Formula; Space group; System; Theory; E_form [eV atom⁻¹]; measured
Fe3Co9Si3B; I4mm; -; DFT (r2SCAN); -0.26; -
Bi4 Te1; P-3m1; -; DFT (PBEsol); -0.04; -
Bi1 Li1 Se2; P41212; -; HSEsol; -0.77; -
Ag1 O6 Te1 V1; Cc; -; r2SCAN+U; -1.40; -
KNbSe2; P63/mmc; -; r2SCAN+rVV10; -1.20; -
Ba12 Hf6 O36 Ti1 Zr5; C2/m; -; DFT (r2SCAN); -3.61; -
Pt1 Rb2 Se2; Immm; -; r2SCAN+rVV10; -1.06; -
SrBr2·6H2O; P321; -; r2SCAN+rVV10; -1.28; formation enthalpy -2527 kJ/mol for SrBr2(H2O)6 (single crystal)
Cl3 Hf2 K6 Te6 Zr1; P-31m; -; r2SCAN+rVV10; -1.48; -
BiB3O6; P21; no spin; DFT (r2SCAN); -2.29; -
Cs1 O3 Sb1 Sr1; P3; -; DFT (r2SCAN); -2.16; -
ordered Mg0.5Cd0.5Sb2; F222; -; r2SCAN+rVV10; -0.13; -
Cu3 Ge2 Li1 O6; C2/m; -; DFT (r2SCAN); -1.43; -
V3(BO3)2; Pnnm; -; r2SCAN+U; -2.42; -
TeO2; C2/c; -; HSE06+D3; -0.98; TeO2 (P41212): formation enthalpy -323.3 kJ/mol (298 K, Barin thermochemical tables)
NaFePO4; Pna21; -; r2SCAN+U; -2.27; -
Au2 In3; P63/mmc; -; DFT (r2SCAN); -0.30; -
Ba1 Be1 Ge1; P63/mmc; -; DFT (r2SCAN); -0.36; -
Ni3 P2; C2/m; -; DFT (r2SCAN); -0.44; -
BaAg2SnTe4; I222; -; r2SCAN+rVV10; -0.63; -
Cl3 Rb1 Zn1; Cmcm; -; DFT (r2SCAN); -1.73; -
P1 S4 Ti5; P-6m2; -; DFT (PBEsol); -1.53; -
AlH2SBr3; P21; -; r2SCAN+rVV10; -0.82; -
Mg1 Tc4 Zr1; P63mc; -; DFT (r2SCAN); -0.17; -